Y2Zn17 (R-3m) was studied in r2SCAN, where its volume per atom equals 15.5 Å³/atom. Measurements on Y2Zn17 (R-3m) find a volume of 16.07 Å³/atom (diffraction).

Within r2SCAN, hexagonal SmCdGa (P-62m, no. 189) is found to have an E_form of -0.62 eV/atom.

wurtsalt ZnZrN2 (P3m1, no. 156) was studied in QSGW with the vertex, where its vertex-corrected QSGW band gap equals 3.46 eV and its Eg^dir (QSGW + vertex) equals 4.16 eV.

Within r2SCAN, rock-salt PaC (100) is found to have a work function Φ of 2.03 eV.

orthorhombic Al2SnO5 (Cmcm, no. 63) was studied in an optimally tuned hybrid with spin-orbit coupling, where its calculated Eg equals 6.54 eV.

rhombohedral GaSiTe (R-3m, no. 166) was studied in HSE06, where its calculated Eg equals 1.21 eV.

Within r2SCAN, the (011) surface of Sc7Co2Te2 (Imm2) is found to have a surface formation energy of 0.80 J/m2.

Within r2SCAN+U, trigonal Ba3MnNb2O9 (P-3m1, no. 164) is found to have an E_form of -3.16 eV/atom.

Y6BiSe4 (Cmcm) was studied in r2SCAN+rVV10, where its rigidity modulus equals 36 GPa and its Young's modulus equals 94 GPa.

rhombohedral FeIn(BO3)2 (10-14) (R-3, no. 148) was studied in the study of adsorption in HSE06 (starting from r2SCAN's structures), where its energy of hydrogen adsorption with the Heyd–Scuseria–Ernzerhof (HSE06) functional equals -0.97 eV.

Within LDA, 211 MAX phase Cr2AlC (10-10) (no spin) is found to have a work function Φ of 4.62 eV.

Nb6Ni7 (R-3m) was studied in r2SCAN, where its volume per atom equals 13.7 Å³/atom.

Within r2SCAN, tetragonal Zn2SiTe4 (I-42m, no. 121) is found to have a rigidity modulus of 20 GPa and a Young's modulus of 50 GPa.

Within r2SCAN, orthorhombic La4Ge3Sb (Cmmm, no. 65) is found to have an E_form of -0.91 eV/atom.

tetragonal Ag2CdSnS4 (I-42m, no. 121) was studied in r2SCAN, where its magnetization M equals 0.00 μ_B/atom.

Within r2SCAN, orthorhombic VMnB3 (Cmcm, no. 63) is found to have a K0 of 264 GPa.